Calculated properties

At the SCAN level, TiRhAs in F-43m shows a V/N of 16.4 Å³/atom. In the lab, TiRhAs (Pnma) shows a volume of 14.88 Å³/atom (diffraction).
At the r2SCAN level, Ta4Pt in R-3m shows a minimum optical phonon frequency ω_min at the Γ point (imaginary modes negative) of 92.20 cm⁻¹.